Calculated properties

Q: What does SevenNet-0 (machine-learned potential) give for Nb$_2$AgCu$_3$ [P3m1]?
A: The VRH shear modulus G is 15.05 GPa, the E$_{Hill}$ is 43.25 GPa, the C11 is 122.9 GPa, the C12 is 119.3 GPa, the C13 is 82.62 GPa and the C33 is 212.2 GPa.

Measurements on BN (h-BN, P63/mmc) find a Young's modulus of 84 GPa (ceramic, 298 K). Measurements on BN (zincblende, F-43m) find a shear modulus of 410 GPa (ceramic, resonance ultrasound spectroscopy with micromechanics correction).
Task: estimate the PET-OMat-S (machine-learned potential) result for wurtzite BN.
Answer: VRH shear modulus G 376.2 GPa, E$_{Hill}$ 837.1 GPa, C11 910.2 GPa, C12 143.6 GPa, C13 28.08 GPa and C33 1021 GPa

Task: estimate the PBE result for In$_2$NP [P3m1].
Answer: VRH shear modulus G 31.48 GPa, E$_{Hill}$ 83.05 GPa, C11 115.5 GPa, C12 56.75 GPa, C13 47.94 GPa and C33 154.8 GPa

Q: What does MACE-MPA-0 (machine-learned potential) give for Au2Ni3In2 [Cm]?
A: The VRH shear modulus G is 22.66 GPa, the E$_{Hill}$ is 62.74 GPa, the Poisson's ratio ν$_H$ in the Hill approximation is 0.385, the speed of sound (longitudinal, polycrystalline) is 3.295 km s⁻¹, the shear sound speed (polycrystalline) is 1.427 km s⁻¹ and the Θ$_D$ (elastic) is 186.5 K.

Q: What does SevenNet-0 (machine-learned potential) give for Ga6AsSb5 [P3m1]?
A: The VRH shear modulus G is 17.24 GPa, the E$_{Hill}$ is 45.58 GPa, the C11 is 67.22 GPa, the C12 is 31.22 GPa, the C13 is 29.15 GPa and the C33 is 70.60 GPa.

Q: What does PET-OMat-S (machine-learned potential) give for Hf4Al2CN [P-3m1]?
A: The VRH shear modulus G is 94.43 GPa, the E$_{Hill}$ is 231.8 GPa, the C11 is 264.5 GPa, the C12 is 66.78 GPa, the C13 is 90.94 GPa and the C33 is 249.3 GPa.

Experimentally, unstrained CdS (P63mc) has a Young's modulus of 42 GPa. Experimentally, unstrained CdS (hexagonal, P63mc) has a shear modulus of 15 GPa (polycrystal, 293 K).
Task: estimate the PBE result for CdS [R$\bar{3}$m] (lattice fixed to that of MnS).
Answer: VRH shear modulus G 54.85 GPa, E$_{Hill}$ 149.2 GPa, C11 247.5 GPa, C12 129.4 GPa, C13 156.5 GPa and C33 218.8 GPa

Task: estimate the PET-OMat-S (machine-learned potential) result for NiPd [P$\bar{6}$m2].
Answer: VRH shear modulus G 55.04 GPa, E$_{Hill}$ 149.7 GPa, C11 258.7 GPa, C12 142.6 GPa, C13 130.2 GPa and C33 286.3 GPa

Task: estimate the PET-OMat-S (machine-learned potential) result for FeCoB$_2$ [I$\bar{4}$m2].
Answer: VRH shear modulus G 146.4 GPa, E$_{Hill}$ 371.6 GPa, C11 390.6 GPa, C12 204.6 GPa, C13 182.7 GPa and C33 506.2 GPa

Q: What does SevenNet-0 (machine-learned potential) give for ordered Mg$_{0.5}$Zn$_{0.5}$Al$_2$O$_4$ [F$\bar{4}$3m]?
A: The VRH shear modulus G is 88.80 GPa, the E$_{Hill}$ is 229.0 GPa, the C11 is 254.4 GPa, the C12 is 144.4 GPa, the C44 is 122.4 GPa and the Poisson's ratio ν$_H$ in the Hill approximation is 0.289.

Q: What does PET-OMAD-S (machine-learned potential) give for In$_3$Ga$_4$N$_2$As$_5$ [R3m]?
A: The VRH shear modulus G is 20.90 GPa, the E$_{Hill}$ is 57.06 GPa, the C11 is 97.61 GPa, the C12 is 61.59 GPa, the C13 is 42.64 GPa and the C33 is 150.2 GPa.

Task: estimate the MACE-MPA-0 (machine-learned potential) result for CaFe$_2$Se$_4$ [I4$_1$/amd] (remark: doubtful: it relaxed to a cell whose proportions differ from the given one's by over 8%).
Answer: VRH shear modulus G 13.92 GPa, E$_{Hill}$ 38.45 GPa, Poisson's ratio ν$_H$ in the Hill approximation 0.381, speed of sound (longitudinal, polycrystalline) 3.808 km s⁻¹, shear sound speed (polycrystalline) 1.670 km s⁻¹ and Θ$_D$ (elastic) 199.7 K

Q: What does MACE-MPA-0 (machine-learned potential) give for CaTaB$_4$C$_4$ [P4/m]?
A: The VRH shear modulus G is 72.20 GPa, the E$_{Hill}$ is 194.0 GPa, the C11 is 585.0 GPa, the C12 is 312.9 GPa, the C13 is 50.86 GPa and the C33 is 214.0 GPa.

Q: What does PET-OMat-S (machine-learned potential) give for Li2MnCoP2 [P-4m2]?
A: The VRH shear modulus G is 46.00 GPa, the E$_{Hill}$ is 113.8 GPa, the C11 is 148.1 GPa, the C12 is 28.31 GPa, the C13 is 48.08 GPa and the C33 is 105.5 GPa.

Task: estimate the SevenNet-l3i5+D3(BJ) (machine-learned potential) result for ScLuO3 [P3m1] (remark: doubtful: the cell is unstable against strain in DFT).
Answer: VRH shear modulus G 41.97 GPa, E$_{Hill}$ 116.1 GPa, C11 277.9 GPa, C12 169.5 GPa, C13 116.6 GPa and C33 185.9 GPa

Q: What does SevenNet-0 (machine-learned potential) give for In$_6$P$_5$As [R3]?
A: The VRH shear modulus G is 27.01 GPa, the E$_{Hill}$ is 69.63 GPa, the C11 is 95.23 GPa, the C12 is 39.91 GPa, the C13 is 34.75 GPa and the C33 is 86.41 GPa.

Task: estimate the PET-OMat-S (machine-learned potential) result for HfTi$_2$NiSi$_4$ [Pm].
Answer: VRH shear modulus G 47.79 GPa and E$_{Hill}$ 126.1 GPa

Q: What does MACE-MPA-0 (machine-learned potential) give for ordered CdS$_{0.5}$Se$_{0.375}$Te$_{0.125}$ [P3m1]?
A: The VRH shear modulus G is 13.51 GPa, the E$_{Hill}$ is 36.69 GPa, the C11 is 61.32 GPa, the C12 is 36.78 GPa, the C13 is 29.16 GPa and the C33 is 73.00 GPa.

Q: What does MACE-MPA-0 (machine-learned potential) give for ordered Sc$_{0.5}$Al$_{0.5}$N [P3m1]?
A: The VRH shear modulus G is 57.90 GPa, the E$_{Hill}$ is 155.2 GPa, the C11 is 266.5 GPa, the C12 is 121.0 GPa, the C13 is 123.6 GPa and the C33 is 201.1 GPa.

Task: estimate the SevenNet-l3i5 (machine-learned potential) result for W$_3$GeSi$_5$ [Cm].
Answer: VRH shear modulus G 95.83 GPa, E$_{Hill}$ 250.9 GPa, Poisson's ratio ν$_H$ in the Hill approximation 0.309, speed of sound (longitudinal, polycrystalline) 5.868 km s⁻¹, shear sound speed (polycrystalline) 3.085 km s⁻¹ and Θ$_D$ (elastic) 426.1 K

Task: estimate the PBE result for CaCdAsBr [P$\bar{6}$m2] (remark: doubtful).
Answer: VRH shear modulus G 10.29 GPa, E$_{Hill}$ 28.06 GPa, C11 51.77 GPa, C12 42.06 GPa, C13 10.08 GPa and C33 78.96 GPa

Task: estimate the MACE-MPA-0 (machine-learned potential) result for SrNbAsO6 [P312].
Answer: VRH shear modulus G 40.10 GPa, E$_{Hill}$ 105.2 GPa, C11 202.3 GPa, C12 103.3 GPa, C13 44.89 GPa and C33 111.4 GPa

Task: estimate the PBEsol result for GaAl$_2$Sb$_3$ [I$\bar{4}$m2].
Answer: VRH shear modulus G 29.52 GPa, E$_{Hill}$ 74.71 GPa, C11 97.70 GPa, C12 22.16 GPa and C13 39.39 GPa

Q: What does MACE-MPA-0 (machine-learned potential) give for GaB6P7 [R3m]?
A: The VRH shear modulus G is 72.22 GPa, the E$_{Hill}$ is 182.9 GPa, the C11 is 235.0 GPa, the C12 is 67.43 GPa, the C13 is 73.07 GPa and the C33 is 283.7 GPa.